First-principles data

## shandite-type Ni3Sn2S2 in #166
rev-vdW-DF2 results
density of states within about 0.2 eV of the Fermi level: 0.524 states/eV per atom

## Mg1 Tl3 in #194, -3% axial strain in the [11-20] direction
LDA results
remark: doubtful
density of states within about 0.2 eV of the Fermi level: 0.467 states/eV per atom

## Ce4AuZnCu2 in Pmmm
PBE results
density of states within about 0.2 eV of the Fermi level: 2.296 states/eV per atom

## Co in Im-3m
PBE results
density of states within about 0.2 eV of the Fermi level: 1.426 states/eV per atom
mean Fermi velocity: 3.345 10⁵ m/s
spin polarisation near the Fermi level: -79.46 %
largest spin moment on one atom: 1.774 μB
observed: Co (Im-3m): ordered moment = 1.7 μB (film, for Co)

## delta-TaN in Fm-3m
PBEsol results
density of states within about 0.2 eV of the Fermi level: 0.424 states/eV per atom

## Sr2ZrNbO6 in P4/mmm
WC results
density of states within about 0.2 eV of the Fermi level: 0.223 states/eV per atom

## ZrTaCSi in R3m
PBEsol results
density of states within about 0.2 eV of the Fermi level: 0.607 states/eV per atom
mean Fermi velocity: 4.286 10⁵ m/s

## CaF2-type CoSi2
PBE results
density of states within about 0.2 eV of the Fermi level: 0.354 states/eV per atom
mean Fermi velocity: 7.290 10⁵ m/s
shear modulus (Hill average): 64.46 GPa
Young's modulus (Hill average): 172.7 GPa
elastic constant C11: 236.0 GPa
elastic constant C12: 150.4 GPa
observed: Young's modulus = 160 GPa, C11 = 225 GPa (single crystal, 298 K, ultrasonic), C12 = 138 GPa (single crystal, 298 K, ultrasonic)

## Br1 Cd1 Sb1 Sn1 in #59
vdW-DF-cx results
density of states within about 0.2 eV of the Fermi level: 0.267 states/eV per atom

## Ni3 Sb2 Sn2 in #12, [010], [100] shear strain component = +2.25%
PBEsol results
density of states within about 0.2 eV of the Fermi level: 0.432 states/eV per atom
energy relative to the unstrained cell: 1.423 meV/atom
shear stress: 1.143 GPa

## Co1 Fe1 Pd1 in #164
PBEsol results
density of states within about 0.2 eV of the Fermi level: 0.933 states/eV per atom
spin polarisation near the Fermi level: -64.36 %
largest spin moment on one atom: 2.828 μB

## Ru1 Ti1 in #221, at the lattice parameters of RuZr
PBEsol results
density of states within about 0.2 eV of the Fermi level: 0.287 states/eV per atom
mean Fermi velocity: 5.202 10⁵ m/s

## Nb1 S3 Te1 Zr1 in #156
LDA results
density of states within about 0.2 eV of the Fermi level: 0.757 states/eV per atom

## Cd1 Se1 in #194
PBEsol results
remark: doubtful
density of states within about 0.2 eV of the Fermi level: 0.026 states/eV per atom

## Ba1 Cs2 S4 Zr1 in #164, pressure: 0.5 GPa
PW91 results
density of states within about 0.2 eV of the Fermi level: 1.005 states/eV per atom

## AlB2-type HfB2
rSCAN results
density of states within about 0.2 eV of the Fermi level: 0.097 states/eV per atom

## Ba1 C1 Pd2 Se1 in #99, (100) plane strained biaxially by +2%
SCAN results
density of states within about 0.2 eV of the Fermi level: 0.339 states/eV per atom

## Co5 Cu1 in #189, +3.6% axial strain in the [1-100] direction
PBEsol results
density of states within about 0.2 eV of the Fermi level: 0.764 states/eV per atom
spin polarisation near the Fermi level: -60.31 %
largest spin moment on one atom: 1.706 μB
energy relative to the unstrained cell: 9.986 meV/atom

## LiRhGa2 in Fm-3m
PBEsol results
density of states within about 0.2 eV of the Fermi level: 0.382 states/eV per atom
mean Fermi velocity: 8.315 10⁵ m/s
shear modulus (Hill average): 42.24 GPa
Young's modulus (Hill average): 113.7 GPa
elastic constant C11: 140.8 GPa
elastic constant C12: 114.0 GPa

## Bi3 In1 N4 in #47
PBEsol results
density of states within about 0.2 eV of the Fermi level: 0.099 states/eV per atom

## Ni1 Se1 in #225, pressure: 3 GPa
PBE results
density of states within about 0.2 eV of the Fermi level: 0.734 states/eV per atom
mean Fermi velocity: 6.983 10⁵ m/s
shear modulus (Hill average): 39.37 GPa
Young's modulus (Hill average): 107.1 GPa
elastic constant C11: 251.7 GPa
elastic constant C12: 66.46 GPa

## rocksalt GaP in #225
r2SCAN results
density of states within about 0.2 eV of the Fermi level: 0.517 states/eV per atom
mean Fermi velocity: 8.149 10⁵ m/s
energy relative to the wurtzite structure: 456.0 meV/atom

## FeNiGe2 in Pmc21, -2.25% biaxial strain in the (001) plane
PBE results
density of states within about 0.2 eV of the Fermi level: 0.730 states/eV per atom
spin polarisation near the Fermi level: -51.09 %
largest spin moment on one atom: 1.212 μB
energy relative to the unstrained cell: 6.839 meV/atom
mean in-plane stress, positive in tension: -3.654 GPa

## Al1 La1 Nb1 O6 Pb1 in #216, +2% biaxial strain parallel to (111), zero out-of-plane strain
r2SCAN results
density of states within about 0.2 eV of the Fermi level: 0.527 states/eV per atom
energy relative to the unstrained cell: 11.03 meV/atom
mean in-plane stress, positive in tension: 6.998 GPa

## Ag3In3SnSb in Pm
LAK results
density of states within about 0.2 eV of the Fermi level: 0.358 states/eV per atom

## In2BAs3 in P3m1
TPSS results
density of states within about 0.2 eV of the Fermi level: 0.067 states/eV per atom

## eta-Hf3N2 in R-3m, -2% uniaxial strain along [0001]
RPBE results
density of states within about 0.2 eV of the Fermi level: 0.281 states/eV per atom
energy relative to the unstrained cell: 5.581 meV/atom
uniaxial stress, positive in tension: -6.476 GPa

## Al2 Cu1 Ti1 in #123
PBE results
density of states within about 0.2 eV of the Fermi level: 0.454 states/eV per atom
mean Fermi velocity: 4.589 10⁵ m/s

## Hf1 Si2 Ti1 in #11, -2.4% strain along [100], no Poisson relaxation
optB88-vdW results
density of states within about 0.2 eV of the Fermi level: 0.270 states/eV per atom

## S6 Sn2 V1, 2D sheet, strained +1% along both in-plane axes
PBEsol results
remark: doubtful
density of states within about 0.2 eV of the Fermi level: 0.395 states/eV per atom

## RuNi in R-3m
optB88-vdW results
density of states within about 0.2 eV of the Fermi level: 1.408 states/eV per atom
mean Fermi velocity: 3.504 10⁵ m/s

## rock-salt GeC in Fm-3m
LDA results
density of states within about 0.2 eV of the Fermi level: 0.422 states/eV per atom
mean Fermi velocity: 6.974 10⁵ m/s